Simulation summary

Within WC, Ca2ZnN2 (I4/mmm, tetragonal) (at 4 gigapascals) is found to have a calculated minimum direct energy gap of 1.070 eV. In experiments on Ca2ZnN2 (crystalline Ca2ZnN2, I4/mmm) at ambient pressure, the smallest direct gap is 1.9 eV (powder).

Within GLLB-SC, moissanite-6H (carborundum) (uniaxially strained by +0.8% along [0001]) is found to have a calculated minimum direct energy gap of 4.419 eV. When unstrained SiC (3C, F-43m) is measured, the smallest direct gap is 6.0 eV (298 K).

LuRu2Si2 (I4/mmm, tetragonal) was studied in optB88-vdW, where its atomic volume equals 16.4 Å³/atom. In experiments on LuRu2Si2 (I4/mmm), the volume is 16.06 Å³/atom (diffraction).

KZnP (P63/mmc, hexagonal) was studied in PBEsol, where its atomic volume equals 23.6 Å³/atom. As measured, it has a volume of 24.48 Å³/atom (diffraction).

cubic boron monoarsenide (F-43m, cubic) (uniaxially strained by +0.8% along [001]) was studied in LDA, where its calculated bandgap energy equals 1.03 eV. When unstrained BAs (zincblende, F-43m) is measured, the band gap is 1.82 eV.

Within GFN1-xTB (tight binding), In2AlP2As (P3m1, trigonal) (remark: without LO-TO splitting) is found to have a highest optical phonon frequency at Γ of 412 cm-1.

rock-salt sodium bromide (Fm-3m, cubic) was studied in PBE (remark: without LO-TO splitting), where its highest optical phonon frequency at Γ equals 122 cm-1. In the lab, NaBr (Fm-3m) shows a highest zone-centre phonon of 135 cm⁻¹ (film, far-infrared transmission).

Within PBEsol, indium monophosphide (InP) (at 2 gigapascals) (remark: without LO-TO splitting) is found to have a highest optical phonon frequency at Γ of 307 cm-1. As measured, InP (F-43m) has a highest zone-centre phonon of 304 cm⁻¹ (at room temperature, by Raman scattering, on a single crystal).

MoCu (P4/mmm, tetragonal) was studied in PBEsol, where its ρ(300 K) equals 10.2 μΩ·cm.

MgZnO2 (R-3m, rhombohedral) (uniaxially strained by +1.6% along [1-100]) was studied in rigid-ion Morse (force field), where its strain energy equals 1.945 meV/atom and its uniaxial stress (+ tensile, − compressive) equals 4.160 GPa.

Within PBE, AlNbCP (P3m1) is found to have an average DOS within approximately ±0.2 eV of the Fermi level of 0.353 states/eV per atom and a mean Fermi speed of 5.312 10⁵ m/s.

Within PBEsol, NaCl-type strontium monosulfide (biaxially strained by +3% in the (111) plane) is found to have an atomic volume of 27.5 Å³/atom. When unstrained SrS (Fm-3m) is measured, the volume is 27.27 Å³/atom (diffraction).

monoclinic zirconium(IV) oxide (at 12 gigapascals) was studied in PBEsol, where its θD from elastic constants equals 593.9 K.

LaZn (Pm-3m, cubic) was studied in LDA, where its atomic volume equals 24.2 Å³/atom. Experimentally, LaZn (Pm-3m) has a volume of 26.37 Å³/atom (diffraction).

LiScS2 (R-3m, rhombohedral) was studied in PBEsol, where its electron effective mass m* equals 0.53 m0.

Within SevenNet-0 (machine-learned potential), cubic ceric oxide (uniaxially strained by +2% along [111]) is found to have a strain energy of 2.000 meV/atom and a uniaxial stress (+ tensile, − compressive) of 2.358 GPa.

lithium niobite (LiNbO2) (P63/mmc, hexagonal) (at 4 gigapascals) was studied in PBEsol, where its lowest Γ-point phonon frequency excluding acoustic modes (imaginary reported as negative) equals 76.97 cm-1, its average lattice thermal conductivity at 300 K equals 29.39 W/(m·K) and its κ_lat ⊥ c at 300 K equals 40.49 W/(m·K).

hexagonal diamond elemental silicon (shear strain of +2.25% between the [1-100] and [11-20] directions) was studied in modified Tersoff (force field), where its lowest Γ-point phonon frequency excluding acoustic modes (imaginary reported as negative) equals 183.2 cm-1.

Within PBEsol, NaYSe2 (R-3m) is found to have a static relative permittivity of 14.1.

In2AlNAs2 (I-4m2, tetragonal) was studied in PET-MAD-S 1.6 (machine-learned potential), where its VRH shear modulus G equals 36.52 GPa, its modulus of elasticity (Hill average) equals 94.97 GPa, its elastic tensor component C11 equals 141.8 GPa, its elastic tensor component C12 equals 35.37 GPa, its elastic tensor component C13 equals 62.19 GPa and its elastic tensor component C33 equals 110.3 GPa.

Within PBEsol, wurtzite AlN (P63mc) (at 4.5 GPa) is found to have an elastic tensor component C13 of 124.8 GPa, an elastic tensor component C33 of 370.4 GPa, an elastic tensor component C44 of 112.0 GPa, a Hill-averaged Poisson ratio of 0.269, a speed of sound (longitudinal, polycrystalline) of 10.68 km/s and a polycrystalline transverse sound velocity of 6.002 km/s. As measured, AlN (P63mc) at ambient pressure has a C44 of 124.6 GPa (single crystal, ultrasonic pulse-echo), a Poisson's ratio of 0.25 (ceramic, 298 K) and a longitudinal speed of sound of 10.73 km/s (ceramic, sample density 3.254 g/cm3). As measured, AlN (wurtzite, P63mc) at ambient pressure has a C13 of 99 GPa (298 K), a C33 of 390 GPa (300 K) and a transverse speed of sound of 6333 m/s, or 6.333 km/s.

ZnO (F-43m) (+3% biaxial strain in the (111) plane, other dimensions held) was studied in PBE+D4+U, where its calculated bandgap energy equals 1.59 eV. When unstrained ZnO (zinc blende, F-43m) is measured, the band gap is 3.27 eV.

Zn3CdTe4 (P-43m, cubic) was studied in PBE (remark: doubtful: it includes the strain energy of another functional's geometry), where its alloy formation enthalpy from the F-43m parent compounds CdTe and ZnTe equals 9.745 meV/atom.

Ba3Sr5 (I4/mmm) was studied in PET-OMAD-S (machine-learned potential), where its E_form equals 0.00 eV/atom.